DFT results

When WMoO4 [I-4m2] (at 5 GPa) is calculated with PET-MAD-S 1.6 (machine-learned potential), the mean atomic volume is 10.5 Å³/atom. We ran PET-MAD-S 1.6 (machine-learned potential) on AuCu3Sn4 [C2/m, No. 12] (under biaxial strain of -2.25% in the (001) plane) and found that its mean atomic volume is 19.3 Å³/atom. When ScCo3B2 [P6/mmm] (+0.75% biaxial strain in the (11-20) plane) is calculated with GGA-PBE, the mean atomic volume is 10.3 Å³/atom. As measured, unstrained ScCo3B2 (P6/mmm) has a volume of 10.23 Å³/atom (diffraction). We ran PET-OMat-S (machine-learned potential) on NbMoN2 [P-3m1] (-2% uniaxial strain along [0001]) and found that its mean atomic volume is 10.5 Å³/atom. We ran GGA-PBE on KCo2Hg9 [P6/mmm, No. 191] (uniaxial strain ∥ [1-100]: -1%) and found that its mean atomic volume is 25.1 Å³/atom. We ran PET-OMAD-S (machine-learned potential) on La4InSnSi4 [P4/m, No. 83] (at a pressure of 3 GPa) and found that its mean atomic volume is 23.2 Å³/atom. When VNbCN [P3m1] is calculated with r²SCAN, the mean atomic volume is 9.9 Å³/atom. We ran PET-OMAD-S+D3(BJ) (machine-learned potential) on P-Cu2WS4 (under biaxial strain of +1.5% in the (001) plane) and found that its mean atomic volume is 20.0 Å³/atom. When Ti2Si3C3Sn2 [R3m, No. 160] is calculated with rev-vdW-DF2, the mean atomic volume is 15.7 Å³/atom. When Cd2ZnSe3 [P3m1, No. 156] is calculated with PET-OMAD-S (machine-learned potential), the mean atomic volume is 26.2 Å³/atom. We ran r²SCAN on Ba2HfO4 [I4/mmm, No. 139] and found that its mean atomic volume is 16.8 Å³/atom. When ordered Ta0.5Nb0.5N [Cm, No. 8] is calculated with PET-OMat-S (machine-learned potential), the mean atomic volume is 13.2 Å³/atom. When ordered MgSn0.5Si0.5O3 [R3, No. 146] is calculated with rigid-ion Morse (force field), the mean atomic volume is 10.3 Å³/atom. When ordered GeS0.5Se0.5 [P4/mmm, No. 123] is calculated with revTPSS, the mean atomic volume is 20.5 Å³/atom. When Li2PNbS6 [R3, No. 146] is calculated with PET-MAD-S 1.6+D3(BJ) (machine-learned potential), the mean atomic volume is 20.8 Å³/atom. We ran GGA-PBE on Ge3Si3N8 [Pm] (+0.5% uniaxial strain along [100]) and found that its mean atomic volume is 11.6 Å³/atom. When Ag3AuCu2Sn2 [Amm2, No. 38] (at a pressure of 20 GPa) is calculated with GGA-PBE, the mean atomic volume is 15.6 Å³/atom. We ran GGA-PBEsol on ZrNi3 [Pm-3m, No. 221] and found that its mean atomic volume is 12.6 Å³/atom. In the lab, ZrNi3 (P63/mmc) shows a volume of 13.13 Å³/atom (diffraction). We ran GGA-PBE on YInN2 [P4/mmm, No. 123] and found that its mean atomic volume is 14.0 Å³/atom. When AlSn [P3m1, No. 156] is calculated with r²SCAN, the mean atomic volume is 22.3 Å³/atom. We ran PET-OMat-S (machine-learned potential) on Ga3PAs2 [P3m1, No. 156] and found that its mean atomic volume is 22.8 Å³/atom. We ran rigid-ion Morse (force field) on Mg2ZnO3 [Immm, No. 71] (under biaxial strain of -0.8% in the (010) plane) and found that its mean atomic volume is 9.3 Å³/atom. When VTa2NbN4 [P3m1, No. 156] (at a pressure of 1.5 GPa) is calculated with GGA-PBE, the mean atomic volume is 12.5 Å³/atom. We ran GGA-PBE on YInAlN3 [P3m1, No. 156] and found that its mean atomic volume is 12.1 Å³/atom. When wurtzite InSb [P6_3mc, No. 186] (under biaxial strain of +2% in the (0001) plane) is calculated with LDA, the mean atomic volume is 34.6 Å³/atom. As measured, unstrained InSb (F-43m) has a volume of 34.12 Å³/atom (diffraction). We ran PET-MAD-S 1.6 (machine-learned potential) on Ti2N2S [Cmc2_1, No. 36] and found that its mean atomic volume is 18.4 Å³/atom. We ran LDA on HfSc2Fe [P4/mmm, No. 123] and found that its mean atomic volume is 17.6 Å³/atom. We ran LDA on NbSSe [P-6m2, No. 187] and found that its mean atomic volume is 19.4 Å³/atom. We ran GGA-PBE on ordered In0.75Ga0.25Sb0.25As0.75 [R3m, No. 160] (under biaxial strain of -0.5% in the (0001) plane) and found that its mean atomic volume is 29.5 Å³/atom. When Fe4Co3Ni [Cmmm] (-0.5% biaxial strain in the (001) plane) is calculated with LDA, the mean atomic volume is 10.5 Å³/atom. We ran GGA-PBE on O3-NaRhO2 and found that its mean atomic volume is 11.2 Å³/atom. When it is measured, the volume is 10.75 Å³/atom (diffraction). When Pt3Ni5Si4 [P3m1, No. 156] is calculated with GGA-PBEsol, the mean atomic volume is 12.3 Å³/atom.